When ZrSSe (C2) is calculated with LDA, the atomic volume is 23.0 Å³ per atom.
When Ti3Si5C8 (P-4) is calculated with LDA, the average electron effective mass is 0.66 m_e.
When AsTe2I (Pmma) is calculated with PET-MAD-S 1.6 (machine-learned potential), the bulk modulus B is 26 GPa.
When Na2Mn2AsSb (P4mm) is calculated with PBEsol, the cell length a is 4.162 angstrom, the lattice parameter c is 7.242 angstrom, the calculated density is 4.666 g/cm^3, the average nearest-neighbor distance is 2.733 angstrom, the shortest As nearest-neighbour distance is 2.502 angstrom and the longest As bond length in the first coordination shell is 2.502 angstrom.
We ran PBE on Pd2Ge (P63/mmc) (2.5 GPa) and found that its DOS within ~0.2 eV of E_F is 0.541 states/eV per atom.
We ran PET-OMat-S (machine-learned potential) on ordered Hf0.4Zr0.2Ti0.4N (R3m) (+1.5% equibiaxial strain in (0001), other strain components zero) and found that its energy relative to the unstrained structure is 8.533 meV/atom and its average in-plane stress (σ_xx + σ_yy)/2 (tensile > 0) is 8.042 GPa.
We ran PET-OMAD-S (machine-learned potential) on Nb4Ta2C3 (C2/m) and found that its bulk modulus B is 201 GPa.
When wurtzite InSb (P63mc) is calculated with vdW-DF-C09, the atomic volume is 35.3 Å³ per atom. In experiments on InSb (F-43m), the volume is 33.85 Å³/atom (diffraction).
When SrPbBr4 (P4/nmm) (8 GPa) is calculated with r²SCAN+D3(BJ), the calculated lowest direct bandgap is 2.637 eV.
When MnFePtNi (Pmmm) (+1.5% biaxial strain in the (010) plane) is calculated with PBEsol (remark: not the ground state), the cell length a is 3.674 angstrom, the unit-cell edge length b is 3.563 angstrom, the lattice parameter c is 3.731 angstrom, the calculated density is 12.39 g/cm^3, the average nearest-neighbor distance is 2.559 angstrom and the shortest Pt nearest-neighbour distance is 2.559 angstrom.
When MnS (R-3m) is calculated with PBEsol, the atomic volume is 15.9 Å³ per atom. In the lab, MnS (F-43m) shows a volume of 21.95 Å³/atom (diffraction).
When ordered Ga0.5Al0.5As (P3m1) is calculated with r2SCAN, the atomic volume is 22.8 Å³ per atom.
When L12 PdCu3 (Pm-3m) (P4/mmm starting geometry (form 2)) is calculated with MEAM (force field), the atomic volume is 12.0 Å³ per atom. As measured, it has a volume of 12.56 Å³/atom (diffraction).
When Ag9InSnBi (Amm2) (+0.75% strain applied along the [100] axis) is calculated with MACE-MPA-0 (machine-learned potential), the atomic volume is 20.1 Å³ per atom.
We ran SevenNet-0+D3(BJ) (machine-learned potential) on HfZr2SiO8 (C2/m) and found that its atomic volume is 11.6 Å³ per atom.
We ran GW (G₀W₀@PBEsol) on YScLa2O6 (P-3m1) and found that its calculated lowest direct bandgap is 3.505 eV.
We ran rev-vdW-DF2 on H2O (C2221) and found that its formation energy from the elements is -1.02 eV atom⁻¹. As measured, H2O (ice, P63/mmc) has a formation enthalpy of -292.05 kJ/mol (298 K).
When SrFeCO2 (P4/mmm) (-1.2% biaxial strain in the (100) plane) is calculated with PBEsol, the atomic volume is 11.3 Å³ per atom.
When SnGe3O4 (Pm) is calculated with rev-vdW-DF2, the calculated band gap is 1.02 eV.
When ordered In0.5Ga0.5P (P3m1) is calculated with RPBE (remark: without LO-TO splitting), the highest-frequency Γ mode without LO–TO splitting is 334 1/cm. In experiments on In0.5Ga0.5P (alloy, F-43m), the highest zone-centre phonon is 372 cm⁻¹ (infrared transmission).
We ran LDA on Co3SSe2 (P4/nmm) (in the Fe3SSe2 lattice) and found that its total magnetic moment per atom is 0.00 Bohr magnetons per atom.
We ran B3LYP on cubic Ag2O (biaxial ε_∥ = -2.4%, (001) plane) and found that its calculated lowest direct bandgap is 1.513 eV. In the lab, unstrained Ag2O (Pn-3m) shows a band gap of 1.2 eV (approximate value).
We ran PBE on TiCoNi2 (Amm2) and found that its highest spin magnetic moment among all atomic sites is 0.780 μ_B.
We ran PBEsol on Cs4RhCuC4 (P-3m1) (+4.5% equibiaxial strain in (11-20), other strain components zero) (remark: doubtful) and found that its m_h* (harmonic average over directions) is 4.000 m_e and its energy relative to the unstrained structure is 43.25 meV/atom.